DFT results

* Zn2CdMgSe4 [I-42m, #121]: r²SCAN+rVV10 total magnetic moment per atom 0.0 μ_B/atom
* Al7BN8 [Cm, #8], start: r²SCAN: GW (G0W0 from r²SCAN) computed band-gap energy 5.8 eV
* IrCo2 [Cm, #8]: r²SCAN+rVV10 heat of formation 0.0 eV per atom
* Ta2ReSeS5 [Cm], (001) surface: DFT (r2SCAN) surface formation energy 0.0 J/m^2
* FeCuAl [P4/nmm]: r²SCAN+rVV10 total magnetic moment per atom 0.8 μ_B/atom
* Os5W11Ta16 [Im-3m, #229]: DFT (r2SCAN) shear modulus μ 128 GPa, elastic modulus (E) 333 GPa
* Li3HoP2 [P-3m1]: DFT (r2SCAN) volumetric mass density 4.32 g/cc, energy relative to competing phases -1 meV per atom
* VTa2Se2S4 [Cm, #8]: r²SCAN+rVV10 heat of formation -1.1 eV per atom
* OsRe [Pmma, #51], (100) surface: DFT (r2SCAN) E_vac − EF 5.0 eV
* PbSn7 [P-43m]: DFT (r2SCAN) heat of formation 0.0 eV per atom
* half-Heusler RhScTe: DFT (r2SCAN) total magnetic moment per atom 0.0 μ_B/atom
* In4C3 [I-43d]: r²SCAN+rVV10 cell volume per atom 19 Å^3/atom
* Pr3Si2S8Cl [C2/c, #15]: hybrid DFT (HSE06) (remark: 4f levels left out) computed band-gap energy 3.7 eV
* MnAs2O6 [P-31m]: r²SCAN+rVV10 max. atomic moment 4.28 μB, magnetization 0.00 T, energy by which FM order is favored over the best competing order -9 meV per magnetic atom
* Ti16Zn15PbO48 [R3, #146]: r²SCANh heat of formation -2.6 eV per atom
* IrFe3Sc2 [R-3m, #166]: DFT (r2SCAN) total magnetic moment per atom 1.1 μ_B/atom
* alpha-silver gallate: r²SCAN+rVV10 cell volume per atom 12 Å^3/atom; vs measured: AgGaO2 (Pna21): volume 13.59 Å³/atom (293 K, diffraction)
* body-centered cubic potassium metal: DFT (r2SCAN) heat of formation 0.0 eV per atom
* TmP5 [P21/m]: r²SCAN+rVV10 incompressibility 75 GPa
* WZn8P8Se7S16 [Cm, #8]: r²SCAN+D4 heat of formation -0.4 eV per atom
* TiNbC2 [R-3m]: DFT (r2SCAN) equilibrium crystal shape (ECS) elongation 1, Wulff shape flatness 1, relative area of the most exposed facet family in the Wulff construction 100 %, weighted surface energy γ̄ (Wulff shape) 1.607 J/m^2, nanoparticle formation energy (size 5 nm) -0.680 eV per atom, sphericity (Wulff construction) 0.81
* chalcopyrite copper gallium selenide: HSE06+D3 total magnetic moment per atom 0.0 μ_B/atom
* Rb4MgBr6 [R-3c]: TDDFT on the F centre (PBE0, in an embedded cluster) TDDFT mean energy of the F-centre absorption band 2.43 eV, position of the lowest-energy component of the F-center band from time-dependent DFT 2.07 eV, F-center band splitting (TDDFT) 0.66 eV
* NiZrGe [Pnma, #62], (100) surface, no spin: DFT (r2SCAN) surface formation energy 2.3 J/m^2